Benchmark for Ho6WO12 (R-3)

Volume. Calculations give 13.23 Å³/atom with HSE, 13.22 Å³/atom with r²SCAN, 13.14 Å³/atom with r2SCAN+rVV10 and 13.55 Å³/atom with GGA-PBE. In the lab it is 13.48 Å³/atom (diffraction).